Al3LuO6 in R3, no. 146 by r2SCAN with independent particles and HSE06's gap, at 589 nm => refractive index at 589 nm 1.84
GeNbS2 in P63/mmc by PBE => E_form -0.75 eV atom⁻¹
Br2MgO4 in P2_1/c, no. 14 by r²SCAN => average volume per atom 16.8 Å3/atom
OsPS in P2_1/c, no. 14 by r²SCAN => average volume per atom 15.4 Å3/atom
SrTl in Pm-3m, no. 221 by r²SCAN => hyperbolic window width ΔE 0.00 eV, chroma C* 17, lightness L* 80, colour coordinate a* 17, b* -1, lowest plasma energy E_p over electric-field directions 5.77 eV
alpha-mercury sulfide by a fit to the RPA's screening (on r2SCAN's bands) => inverse screening radius 1.27 Å⁻¹
I6MgPt in P312, no. 149, pair: Mg Pt by PET-MAD, in a cluster expansion on structures that the potential relaxed and DFT didn't => disordering temperature from a cluster expansion fitted to a machine-learning potential 1146 K, onset temperature of the fully disordered phase (ML-potential cluster expansion) 1273 K, proportion of antisites at 1000 K predicted by a cluster expansion of machine learning interatomic potential energies 5.4 %, energy of ordering from the cluster expansion of a machine-learned force field 36 meV atom⁻¹
Cu2K2S4Th in C2/m, no. 12 by r²SCAN => E_form -1.43 eV atom⁻¹
sodium zinc orthosilicate in Pc, no. 7 by r²SCAN => average volume per atom 12.5 Å3/atom; vs measured: volume = 12.51 Å³/atom (diffraction)
Cs3Lu3Hf2S10 in Cm by r2SCAN+rVV10 => ε(0) 12.7
rutile SnO2 in P42/mnm by HSE06 => computed minimum direct energy gap 2.92 eV; vs measured: band gap = 3.6 eV (bulk)
KCu2NbS4 in P2 by r2SCAN+rVV10 => wavenumber of the lowest optical phonon at the Γ point 87 cm^-1, highest zone-centre phonon wavenumber with the longitudinal-optical (LO) correction 456 cm^-1
As2Cu2F2Sr3 in R-3m, no. 166 by HSE06 => computed minimum direct energy gap 1.03 eV
GeSeTe3Zr in P2_1/m, no. 11 by HSE06 => computed energy gap 0.70 eV
Ba2I6Pb in Immm, no. 71 by r2SCAN+rVV10 => E_form -1.57 eV atom⁻¹
Pt2Te3 in R-3m, no. 166 by rev-vdW-DF2 => average volume per atom 24.2 Å3/atom; vs measured: volume = 23.54 Å³/atom (diffraction)
BaP2Zn2 in P-3m1, no. 164 by r²SCAN => hole effective mass in the heaviest direction 0.71 mₑ, separation ΔE between the top valence band and the next lower band at the hole band edge 0.00 eV, smallest splitting between the lowest and next conduction bands near the conduction band minimum 1.18 eV, smallest energy separation to the next band among states near the valence band maximum 0.00 eV, energy of the lowest opposite-spin conduction state above the conduction band minimum 0.00 eV, splitting between the spin-up and spin-down valence band maxima 0.00 eV
BaHgO2 in R-3m, no. 166 by r²SCAN => ε_inf 3.43, wavenumber of the lowest optical phonon at the Γ point 77 cm^-1, highest zone-centre phonon wavenumber with the longitudinal-optical (LO) correction 706 cm^-1
CaN2Zn2 in P-3m1, no. 164, temperature: 300, grain: 50 by Boltzmann equation in PET-MAD (on a structure that the potential relaxed and DFT didn't) => MFP below which phonons contribute 50% of κ_lat at room temperature (ML potential, BTE) 33.1 nm, direction-averaged κ_L for 50 nm grains at room temperature from the phonon BTE with an MLIP 5.5 W m⁻¹ K⁻¹
CuInP2Se6 in R3 by HSE06+D3 => net magnetization 0.00 μ_B/atom
AlGaLi2O4 in P2_1, no. 4 by HSE06 => computed minimum direct energy gap 5.99 eV
LaPd3 in I4/mmm by r2SCAN+rVV10 => volumetric mass density 10.27 g/cm³, ΔE vs. competing phases 120 meV atom⁻¹, cohesion energy 5.09 eV atom⁻¹, density of states at the Fermi level 0.67 per eV per atom
KO4PtSb in Pnma, no. 62, temperature: 300 by r²SCAN => r2SCAN BTE lattice thermal conductivity along c at room temperature 4.99 W m⁻¹ K⁻¹
CsPPbS4 in Pnma, no. 62 by r²SCAN => ε_inf 4.97